Computed values

Crystal  Symmetry  System  Functional  Remark  Result  experiment
B27 FeB  -  -  BEEF-vdW  -  average volume per atom 8.1 Å3/atom  volume = 8.23 Å³/atom (300 K, diffraction)
CsMnBr$_{3}$  P6$_{3}$/mmc  -  revPBE  in its own antiferromagnetic order  magnetic moment 0.00 μB per atom  -
CuHg(SeO$_{3}$)$_{2}$  P2$_{1}$/c  -  RPBE  it relaxed far from the starting structure  Cu spin moment 0.58 μB  -
β-Na$_{2}$S$_{2}$  -  -  MS2  -  formation energy from the elements -0.96 eV per atom  formation enthalpy = -398 kJ/mol (powder, 298.15 K, experimental value quoted from the National Bureau of Standards tables)
MgBr$_{2}$  P$\bar{3}$m1  -  rev-vdW-DF2  -  unit-cell parameter a 3.847 Å; lattice parameter c 6.260 Å  a = 3.815 Å (CdI2 type)
orthorhombic Ba$_{2}$YCu$_{3}$O$_{7}$  -  -  BLYP  without LO-TO splitting  top zone-centre optical mode 528 cm⁻¹  -
Cs$_{2}$CO$_{3}$  P2$_{1}$/c  -  revTPSS  -  formation energy from the elements -1.74 eV per atom  formation enthalpy = -1.933 eV/atom (298 K)
AuTeI  P21/c  -  r2SCAN-L  -  calculated E$_{g}$ 1.02 eV  optical gap = 0.9 eV (approximate value, spectral reflectance)
zvyagintsevite (Pd$_{3}$Pb)  -  -  MS2  -  average volume per atom 16.4 Å3/atom  volume = 16.16 Å³/atom (diffraction)
Ba$_{4}$Ag$_{3}$Ge$_{20}$  Pm$\bar{3}$n  -  r2SCAN+D3  -  average volume per atom 23.4 Å3/atom  volume = 23.59 Å³/atom (diffraction)
cubic SrF$_{2}$  -  using the r²SCAN-relaxed structure  B3LYP  -  calculated smallest direct gap 9.35 eV  -
beta-GaS  P6$_{3}$/mmc  geometry optimized at the r²SCAN+rVV10 level  HSE06 with spin-orbit coupling  -  calculated smallest direct gap 2.76 eV  smallest direct gap = 3.05 eV
CaFeSi2O6  C2/c  -  PBE0  -  unit-cell parameter a 9.864 Å; b-axis length 9.055 Å; lattice parameter c 5.268 Å; β 105.10 deg  a = 9.845, b = 9.029, c = 5.245 Å (single crystal, 298 K, single-crystal X-ray diffraction, on the paper's own axes)
Ni3Ti-type ZrPd$_{3}$  -  -  r2SCANh  -  average volume per atom 15.9 Å3/atom  volume = 15.74 Å³/atom (diffraction)
Zn$_{3}$In$_{2}$S$_{6}$  P3m1  geometry optimized at the r²SCAN+rVV10 level  hybrid DFT (HSE06)  -  calculated smallest direct gap 0.77 eV  band gap = 2.8 eV (optical absorption)
Hf$_{5}$Sn$_{3}$  P6$_{3}$/mcm  -  BLYP  -  formation energy from the elements -0.18 eV per atom  -